BeZnO2 (P3m1, no. 156), +0.75% biaxial strain parallel to (0001) by PBE0@PBE → theoretical bandgap 4.72 eV
HfZrTiSe6 (P3m1) by DFT-PBEsol → theoretical bandgap 0.00 eV
ordered MgSe0.25Te0.75 (P3m1, no. 156) by HSEsol → theoretical direct band gap 2.664 eV
WCrS2Se2 (P3m1, no. 156) by DFT (LDA) (remark: doubtful: the gap is so narrow that the bands may be crossed or inverted) → theoretical bandgap 0.06 eV
Mo2PtAg (Pmm2, no. 25), -1% [001] uniaxial strain by DFT-PBE → atomic volume 15.7 Å³ per atom
RuCo (Pm-3m) by DFT-PBEsol → total magnetic moment per atom 0.78 μB/atom
AlBN2 (Pmc21), +2% uniaxial strain along [100] by DFT (r2SCAN) (remark: doubtful) → effective mass of electrons 0.66 m_e
CdSiCS (P3m1, no. 156) by PBE+D3(BJ) → effective mass of electrons 0.31 m_e
Pb3CdSeTe3 (Amm2), +1.2% shear strain between [010] and [100] by GLLB-SC → theoretical direct band gap 1.012 eV
TaWMoRu (F-43m, no. 216) by PW91 → density of states within about 0.2 eV of the Fermi energy 0.771 states/eV per atom, average band velocity magnitude at E_F 3.981 10⁵ m/s
GaS, sheet by PBE+D3 → IP 5.81 eV
HfWTi2O8 (Cm, no. 8), +4.5% [010] uniaxial strain by LAK → density of states within about 0.4 eV of the Fermi energy 0.280 states/eV per atom
SrMg2N2 (P-3m1, no. 164), -2.4% biaxial strain parallel to (0001) by DFT-PBE → lattice constant a 3.552 angstrom, cell length c 6.484 angstrom, ρ 3.849 g cm⁻³, mean NN distance 2.250 angstrom, minimum first-shell coordination distance d_min of N 2.129 angstrom, d_max from N to its first coordination shell 2.292 angstrom [experiment: unstrained SrMg2N2 (P-3m1): a = 3.622, c = 6.359 Å]
NiAg (R-3m, no. 166), +1.5% axial strain along [0001] at fixed cross-section by DFT-PBE (remark: doubtful) → density of states within about 0.2 eV of the Fermi energy 1.010 states/eV per atom
BaSr2V2O8 (R-3m) by DFT (r2SCAN) → max. atomic spin moment m_s 0.000 μ_B
WTiSe4 (P-6m2, no. 187) by DFT (LDA) (remark: doubtful) → density of states within about 0.2 eV of the Fermi energy 0.233 states/eV per atom